Calculated properties

Task: estimate the spin-polarised G0W0@r2SCAN (with PBE+U's spin-orbit coupling added) result for tetragonal spinel iron chromite (start: r²SCAN).
Answer: band gap by G0W0 from r2SCAN with spin-orbit coupling 1.53 eV, splitting of the conduction edge between the spins by G0W0 from r2SCAN with spin-orbit coupling 0.04 eV and margin from the conduction edge up to the lowest empty d level by G0W0 from r2SCAN with spin-orbit coupling 0.00 eV

Q: What does r2SCAN meta-GGA give for Fe2Se3 (C2/m)?
A: The density is 4.51 g/cm³ and the cohesive energy is 3.71 eV/atom.

Q: What does DFT (HSE06) give for orthorhombic NiVF₄ (Cmmm, #65) (start: HSE06)?
A: The band gap of the HSE06 run from which G0W0 starts is 2.49 eV.

Q: What does DD-r2SCANH with spin-orbit coupling give for triclinic Tl₃B₃S₁₀ (P1̄, #2)?
A: The calculated band gap is 3.00 eV.

Q: What does r2SCAN meta-GGA give for Li2MoO4 (C2/c)?
A: The formation energy is -2.28 eV per atom.
Experimentally, Li2MoO4 (hexagonal, R-3) has a formation enthalpy of -1521 kJ/mol.

Q: What does GGA-PBE give for cubic CsCdCl3 (Pm-3m)?
A: The volume is 30.2 Å³ per atom.
Experiment gives CsCdCl3 (Pm-3m) a volume of 28.12 Å³/atom (diffraction).

Q: What does r2SCAN meta-GGA give for rhombohedral AlZrO₂N (R3m, #160)?
A: The calculated least direct gap is 3.71 eV.

Q: What does r2SCAN meta-GGA give for Li2Cu2F7 (Cc)?
A: The magnetic moment is 0.00 μB per atom.

Q: What does r2SCAN meta-GGA give for orthorhombic W₂Mo₂B₃ (Imm2, #44)?
A: The density is 12.27 g/cm³, the energy above competing phases is 96 meV/atom, the cohesive energy is 6.86 eV/atom and the states at Fermi level is 0.33 per eV per atom.

Q: What does r2SCAN+rVV10 give for orthorhombic LuOCl (lutetium oxychloride) (Pmmn, #59)?
A: The volume is 20.5 Å³ per atom.

Task: estimate the r2SCAN meta-GGA result for LiLuO2 (I41/amd).
Answer: calculated band gap 4.63 eV

Task: estimate the GGA-PBE result for monoclinic Ge₅O₃(BO₃)₂Te₄ (C2, #5).
Answer: volume 36.5 Å³ per atom